DFT results

DFT (PBE) gives cubic Laves phase Al$_{2}$Gd an elastic constant C$_{33}$ of 162 GPa, an elastic constant C$_{44}$ of 58.0 GPa and an elastic constant C$_{66}$ of 58.0 GPa. Experiment gives Al2Gd (Fd-3m) a C44 of 64.61 GPa (4 K, measured elastic constants).
optB86b-vdW predicts that alpha-tungsten has an elastic constant C$_{33}$ of 536 GPa, an elastic constant C$_{44}$ of 147 GPa and an elastic constant C$_{66}$ of 147 GPa. When it is measured, the C44 is 161 GPa (cubic, single crystal, 298 K, adiabatic).
optB86b-vdW gives niobium tin carbide MAX phase an elastic constant C$_{33}$ of 264 GPa, an elastic constant C$_{44}$ of 106 GPa and an elastic constant C$_{66}$ of 80.2 GPa.
r²SCAN+D3 gives HoVO4 (space group I41/amd) an elastic constant C$_{33}$ of 339 GPa, an elastic constant C$_{44}$ of 51.1 GPa and an elastic constant C$_{66}$ of 19.0 GPa. As measured, it has a C33 of 310.5 GPa, a C44 of 48.5 GPa and a C66 of 16.07 GPa.
vdW-DF2 gives GaTi$_{2}$N MAX phase an elastic constant C$_{33}$ of 237 GPa, an elastic constant C$_{44}$ of 98.8 GPa and an elastic constant C$_{66}$ of 92.6 GPa.
revPBE predicts that NiO (space group Fm-3m) has an elastic constant C$_{33}$ of 310 GPa, an elastic constant C$_{44}$ of 58.5 GPa and an elastic constant C$_{66}$ of 58.5 GPa. Experimentally, it has a C44 of 110 GPa.
DFT (r2SCAN) gives braunite Mn$_{7}$SiO$_{12}$ an elastic constant C$_{33}$ of 316 GPa, an elastic constant C$_{44}$ of 78.0 GPa and an elastic constant C$_{66}$ of 48.1 GPa.
revPBE+D3 gives gamma-Ni$_{31}$Si$_{12}$ an elastic constant C$_{33}$ of 352 GPa, an elastic constant C$_{44}$ of 72.1 GPa and an elastic constant C$_{66}$ of 86.8 GPa.
MS2 gives B2 thallium(I) chloride an elastic constant C$_{33}$ of 46.2 GPa, an elastic constant C$_{44}$ of 10.0 GPa and an elastic constant C$_{66}$ of 10.0 GPa. Experimentally, it has a C44 of 7.6 GPa (single crystal).
PBE+D3 predicts that cerium monosulfide (CeS) (space group #225) has an elastic constant C$_{33}$ of 265 GPa, an elastic constant C$_{44}$ of 29.0 GPa and an elastic constant C$_{66}$ of 29.0 GPa.
r²SCAN+rVV10 predicts that zinc telluride (ZnTe) (space group #216) has an elastic constant C$_{33}$ of 73.7 GPa, an elastic constant C$_{44}$ of 34.0 GPa and an elastic constant C$_{66}$ of 34.0 GPa. Experimentally, it has a C44 of 31.2 GPa (300 K).
rev-vdW-DF2 gives calcium stannate (CaSnO$_{3}$) (space group #62) an elastic constant C$_{33}$ of 240 GPa, an elastic constant C$_{44}$ of 70.9 GPa and an elastic constant C$_{66}$ of 90.1 GPa.
MS2 gives B2 nickel monoaluminide (space group #221) an elastic constant C$_{33}$ of 219 GPa, an elastic constant C$_{44}$ of 129 GPa and an elastic constant C$_{66}$ of 129 GPa. As measured, it has a C44 of 116.8 GPa (single crystal).
r²SCAN0 predicts that cesium thiocyanate (CsSCN) (space group #62) has an elastic constant C$_{33}$ of 28.2 GPa, an elastic constant C$_{44}$ of 2.3 GPa and an elastic constant C$_{66}$ of 3.2 GPa.
BEEF-vdW predicts that cubic triniobium tin has an elastic constant C$_{33}$ of 219 GPa, an elastic constant C$_{44}$ of 26.7 GPa and an elastic constant C$_{66}$ of 26.7 GPa. Experimentally, it has a C44 of 40.8 GPa (A15).
B3LYP predicts that wurtzite ZnO (space group P63mc) has an elastic constant C$_{33}$ of 220 GPa, an elastic constant C$_{44}$ of 44.7 GPa and an elastic constant C$_{66}$ of 48.9 GPa. In the lab, it shows a C33 of 210.9 GPa (single crystal), a C44 of 42.47 GPa (hexagonal, single crystal, 298 K) and a C66 of 44.3 GPa (hexagonal, class 6mm).
DFT (PBEsol) predicts that europium iron garnet (Eu$_{3}$Fe$_{5}$O$_{12}$) (space group #230) has an elastic constant C$_{33}$ of 212 GPa, an elastic constant C$_{44}$ of 57.3 GPa and an elastic constant C$_{66}$ of 57.3 GPa. In experiments on it, the C44 is 76.2 GPa (garnet, single crystal, 300 K).
DFT (PBE) gives rhombohedral bismuth (space group #166) an elastic constant C$_{33}$ of 28.5 GPa, an elastic constant C$_{44}$ of 9.8 GPa and an elastic constant C$_{66}$ of 22.2 GPa. In the lab, it shows a C33 of 38.1 GPa (single crystal, 300 K), a C44 of 11.5 GPa (at 290 K, by ultrasonic pulse echo overlap, on a single crystal) and a C66 of 19.4 GPa (at 290 K, by ultrasonic pulse echo overlap, on a single crystal).
revPBE+D3 predicts that MgCu2-type lanthanum dialuminide has an elastic constant C$_{33}$ of 154 GPa, an elastic constant C$_{44}$ of 46.8 GPa and an elastic constant C$_{66}$ of 46.8 GPa.
MS2 gives yttrium hexaboride (YB$_{6}$) (space group #221) an elastic constant C$_{33}$ of 488 GPa, an elastic constant C$_{44}$ of 35.7 GPa and an elastic constant C$_{66}$ of 35.7 GPa.
revPBE+D3 gives niobium (Nb) (space group #229) an elastic constant C$_{33}$ of 274 GPa, an elastic constant C$_{44}$ of 19.6 GPa and an elastic constant C$_{66}$ of 19.6 GPa. Experiment gives it a C44 of 28.73 GPa (bcc, single crystal, 300 K, adiabatic).
optB88-vdW gives AuIn2 (space group Fm-3m) an elastic constant C$_{33}$ of 74.2 GPa, an elastic constant C$_{44}$ of 16.9 GPa and an elastic constant C$_{66}$ of 16.9 GPa.
revTPSS predicts that osbornite (titanium nitride) has an elastic constant C$_{33}$ of 635 GPa, an elastic constant C$_{44}$ of 165 GPa and an elastic constant C$_{66}$ of 165 GPa. In experiments on it, the C44 is 163 GPa (cubic).
r²SCAN0 predicts that CaPtO3 (space group Cmcm) has an elastic constant C$_{33}$ of 376 GPa, an elastic constant C$_{44}$ of 79.6 GPa and an elastic constant C$_{66}$ of 104 GPa.
r²SCAN+rVV10 gives molybdenum borocarbide (Mo$_{2}$BC) (space group #63) an elastic constant C$_{33}$ of 596 GPa, an elastic constant C$_{44}$ of 181 GPa and an elastic constant C$_{66}$ of 186 GPa.
rev-vdW-DF2 gives rock-salt lithium chloride an elastic constant C$_{33}$ of 61.2 GPa, an elastic constant C$_{44}$ of 26.2 GPa and an elastic constant C$_{66}$ of 26.2 GPa. Experimentally, it has a C44 of 24.9 GPa (rock salt, single crystal).
r²SCAN+rVV10 gives kosmochlor (CrNaSi$_{2}$O$_{6}$) an elastic constant C$_{33}$ of 308 GPa, an elastic constant C$_{44}$ of 75.5 GPa and an elastic constant C$_{66}$ of 105 GPa.
HSEsol gives hercynite (iron aluminate) an elastic constant C$_{33}$ of 285 GPa, an elastic constant C$_{44}$ of 125 GPa and an elastic constant C$_{66}$ of 125 GPa. In the lab, it shows a C44 of 133.5 GPa (hercynite, spinel, single crystal, 298 K).
MS2 predicts that tetragonal Pb$_{2}$CsBr$_{5}$ (space group #140) has an elastic constant C$_{33}$ of 14.2 GPa, an elastic constant C$_{44}$ of 8.0 GPa and an elastic constant C$_{66}$ of 15.6 GPa.
BEEF-vdW predicts that L12 Ni$_{3}$Fe has an elastic constant C$_{33}$ of 259 GPa, an elastic constant C$_{44}$ of 123 GPa and an elastic constant C$_{66}$ of 123 GPa. Experiment gives Ni3Fe (Pm-3m) a C44 of 124 GPa (298 K).
PBE+U gives Al$_{2}$Co$_{3}$Si$_{3}$O$_{12}$ (space group #230) an elastic constant C$_{33}$ of 274 GPa, an elastic constant C$_{44}$ of 77.6 GPa and an elastic constant C$_{66}$ of 77.6 GPa.
B3LYP predicts that fcc calcium (space group #225) has an elastic constant C$_{33}$ of 22.3 GPa, an elastic constant C$_{44}$ of 15.8 GPa and an elastic constant C$_{66}$ of 15.8 GPa. In the lab, it shows a C44 of 14 GPa (single crystal).